Simulation summary

1. cubic Ba2GaSn6 (space group Fm-3m), (110) surface plane, film 10.8 angstroms in thickness: optB88-vdW (remark: doubtful: the cell's symmetry or starting geometry may have kept it from a lower structure) work function 3.65 eV
2. rhombohedral ordered Si0.5Ge0.5 (space group R3), substitutional Co on the Si site (site 3 of 4), substitution level 1/24: GGA-PBEsol (remark: doubtful: the moment doesn't fit the electron count, so bands are partly filled on this k-mesh) net spin moment of the cell 0.750 μB, largest spin moment on one atom 0.422 μB
3. In3PAs2 (space group Imm2), (100) surface, 8.5 Å film: HSE06 calculated smallest direct gap 1.667 eV [experiment: bulk In3PAs2 (alloy, F-43m): band gap = 0.7 eV (0 K, transmission edge and photoluminescence)]
4. orthorhombic Ag3Pd3Cd2 (space group Fmmm): SevenNet-l3i5 (machine-learned potential) volume 17.4 Å³ per atom
5. orthorhombic La2Ni3AlGe4 (space group C222), substitutional In on the Ge site (site 1 of 3), substitution level 1/12: LAK (remark: doubtful: it includes the strain energy of another functional's geometry) substitution energy 0.72 eV
6. SrAu2Al2 (space group I4/mmm), (100) surface, 4.3 Å film: HSE06 density of states within about 0.2 eV of the Fermi level 0.637 states/eV per atom
7. monoclinic BiTeO3I (space group P21/c), substitutional Pb on the Bi site, substitution level 1/4: r²SCAN+D3(BJ) net spin moment of the cell 1 μB, largest spin moment on one atom 0.290 μB
8. rhombohedral Ca4RhAg3 (space group R-3m): r²SCAN volume 23.6 Å³ per atom
9. trigonal TlCdCrCl6 (space group P312), neutral vacant Cl site, supercell of 27 atoms: r²SCAN mean outward shift of the defect site's first shell of neighbours 0.331 Å, largest shift of a host atom 0.691 Å
10. tetragonal AgIn8 (space group I4/mmm): HSE03 density of states within about 0.2 eV of the Fermi level 0.408 states/eV per atom
11. tetragonal Fr2HgF2Cl2 (space group I4/mmm), (100) surface plane, film 5.0 angstroms in thickness: HISS electron affinity 2.03 eV
12. BaIr4Si4 (space group I4/m): r²SCAN volume 17.6 Å³ per atom